orthorhombic InTiZnGa (Pmmm, no. 47) by r²SCAN => λe-ph 0.183, electron mean free path (EMFP) at 300 K 16.92 nm
monoclinic ordered Zr0.5Ti0.5S3 (Pm, no. 6), [010]–[001] shear strain: +1.8% by rVV10 (remark: without LO-TO splitting) => highest-frequency Γ mode without LO–TO splitting 534 cm-1
tetragonal ordered Hf0.5Zr0.5VSi (I4mm, no. 107) by MS0 => near-Fermi-level density of states (DOS, window half-width ≈ 0.2 eV) 0.507 states/eV per atom
hexagonal TiWS2Te2 (P-6m2, no. 187), under uniaxial strain of +1% in the [11-20] direction by r2SCAN+rVV10 => lowest q = 0 optical phonon frequency ν_opt (minus sign if imaginary) 29.58 cm-1
tetragonal Li2TlSbO4 (I-42m, no. 121) by GGA-PBEsol (remark: without LO-TO splitting) => highest-frequency Γ mode without LO–TO splitting 675 cm-1
orthorhombic ordered Hf0.5Zr0.5GeSb (Imma, no. 74) by r²SCAN => volumetric mass density 8.700 g/cm3, avg. NN distance rNN 2.834 Å, lattice parameter a 5.390 Å, lattice parameter b 5.390 Å, c-axis length 17.30 Å, mean bond length at the Hf site for 9-fold coordination 2.937 Å
orthorhombic Co4AlInGaGe (Pmm2, no. 25) by GGA-PBEsol => net magnetic moment μ 0.21 μB per atom
Mg3Y3PtSi2 (P-62m) by r²SCAN => lattice parameter a 7.233 Å, c-axis length 4.246 Å, volumetric mass density 5.100 g/cm3, avg. NN distance rNN 2.844 Å
monoclinic SnO2 (Cc, no. 9) by r²SCAN => mean atomic volume 22.4 Å³/atom; vs experiment: SnO2 (P42/mnm): volume 11.92 Å³/atom (diffraction)
rhombohedral Sc4Zn3Si (R-3m, no. 166) by GGA-PBEsol => mean atomic volume 17.6 Å³/atom
monoclinic KBiO2 (C2/c, no. 15) by r²SCAN => lattice parameter a 7.854 Å, lattice parameter b 7.959 Å, c-axis length 5.967 Å, volumetric mass density 6.086 g/cm3, avg. NN distance rNN 2.241 Å, β angle of the conventional unit cell 125.0 deg; vs experiment: a = 7.831, b = 7.909, c = 5.969 Å (single crystal, single-crystal diffraction, on the paper's own axes)
BeCd3STe3 (R3m) by GGA-PBEsol => electron effective mass 0.09 m_0
monoclinic BeCu2GeSe3S (Cm, no. 8) by r²SCAN => mean bond length at the S site for 4-fold coordination 2.233 Å, mean bond length at the Se site for 4-fold coordination 2.367 Å
rocksalt GaN, biaxially strained by +1.5% in the (110) plane by r²SCAN => mean atomic volume 9.6 Å³/atom; vs experiment: unstrained GaN (P63mc): volume 11.52 Å³/atom (diffraction)
monoclinic ordered AgInSe0.5S1.5 (C2, no. 5) by GGA-PBEsol (remark: without LO-TO splitting) => highest-frequency Γ mode without LO–TO splitting 308 cm-1
Pt3PdSi2 (Cm) by PET-OMat-S (machine-learned potential) (remark: doubtful: the cell is unstable against strain in DFT) => bulk modulus B 185 GPa